CaAg2Se2 (space group P-3m1), (11-20) surface, 4.3 Å film by HSE06 => calculated smallest direct gap 2.147 eV
orthorhombic RhTaSi (space group Pnma, No. 62), silver-on-rhodium substitution (AgRh), Ag doping level: 12.5% by r²SCAN => cell parameter a 6.401 angstrom, cell length b 3.743 angstrom, unit cell dimension c 7.342 angstrom, average distance from the impurity site to the 4 nearest atoms 2.486 angstrom, ΔV_atom/V_atom 0.947 %
rhombohedral PdPt2CaSr3 (space group R3m, No. 160) by vdW-DF-C09 => cell volume per atom 26 A^3/atom
tetragonal AlRu2Ta3 (space group P4/mmm, No. 123) by LDA => N(E) within ~0.2 eV of E_F 0.710 states/eV per atom
tetragonal BiGaIn6 (space group P4/mmm, No. 123), mercury-on-indium substitution (HgIn) (next to 4 Ga and 8 In), 1-in-24 replacement by HSE06 (remark: doubtful) => N(E) within ~0.4 eV of E_F 0.378 states/eV per atom
rhombohedral Al4AgYGe2 (space group R-3m, No. 166), lead-on-silver substitution (PbAg), 1-in-4 replacement by PBEsol => N(E) within ~0.4 eV of E_F 0.325 states/eV per atom
triclinic Ag3MgBa3 (space group P-1, No. 2) by HSE06 => N(E) within ~0.4 eV of E_F 0.588 states/eV per atom
orthorhombic HgCu2SiSe2Te2 (space group Fmm2, No. 42), indium-on-mercury substitution (InHg), 1-in-4 replacement by MS-PBEl => calculated E_LUMO − E_HOMO 0.000 eV
orthorhombic ordered Hg0.4Zn0.6Se (1 0 0) surface (space group Imm2, No. 44), 4.1 Å thin film by PBEsol => ionization energy 5.6 eV
Ba5Nb4O15 (space group P-3m1), Re substituting for Nb (6-fold site), 1 in 4 by DD-r²SCANH (remark: doubtful: a hybrid seldom loses a moment, so this one has probably kept a false state from its start) => calculated largest E_g near the Fermi energy 2.959 eV, calculated E_LUMO − E_HOMO 0.000 eV, total spin moment per cell 0.000 μB, maximum spin magnetic moment on a single atom 0.000 μB; vs measured: undoped Ba5Nb4O15 (P-3m1): band gap = 3.59 eV (powder, UV-vis diffuse reflectance)
tetragonal Ga3NiRh2 (space group P4/mmm, No. 123), tin-on-gallium substitution (SnGa) (14-fold site), 1-in-12 replacement by PBEsol => energy of substitution 0.9 eV
tetragonal Co2WNbTi2 (space group I4/mmm, No. 139) by HSE06 => calculated band gap 0.0 eV
orthorhombic TaCs2Br2Cl2I2 (space group Fmmm, No. 69) by HSE12s (remark: doubtful: a missing or small moment may come from starting with too little spin, or none) => calculated band gap 0.0 eV
B20 PtAl (space group P213) by PBEsol+SOC => N(E) within ~0.4 eV of E_F 0.230 states/eV per atom
monoclinic Ge2Si9C (space group Cm, No. 8), neutral silicon-on-germanium antisite defect (SiGe) (site 1 of 2), 48-site supercell, all Δμ = 0 relative to the elemental phases by PET-OMAD-S (machine-learned potential) => ΔE_f -0.2 eV
tetragonal HgAg2GeS4 (space group I-42m, No. 121), selenium-on-sulfur substitution (SeS), 1-in-16 replacement by r²SCAN => energy of substitution 0.1 eV